When GaAgCaSb₂ (space group P3m1, no. 156) (+1% (101̄0) biaxial strain) is calculated with SevenNet-0 (machine-learned potential), the volume per atom is 28.0 Å3/atom.

When ZrSi₅N₈ (space group Pm, no. 6) (+3% (010) biaxial strain) is calculated with PET-OMAD-S (machine-learned potential), the volume per atom is 12.0 Å3/atom.

We ran PBEsol on SrSnO3 (space group P3m1) and found that its volume per atom is 13.7 Å3/atom. Measurements on SrSnO3 (Pnma) find a volume of 13.07 Å³/atom (diffraction).

When monostrontium ruthenate (space group Cmcm, no. 63) is calculated with SevenNet-0 (machine-learned potential), the volume per atom is 12.5 Å3/atom. In experiments on SrRuO3 (Pnma), the volume is 12.08 Å³/atom (diffraction).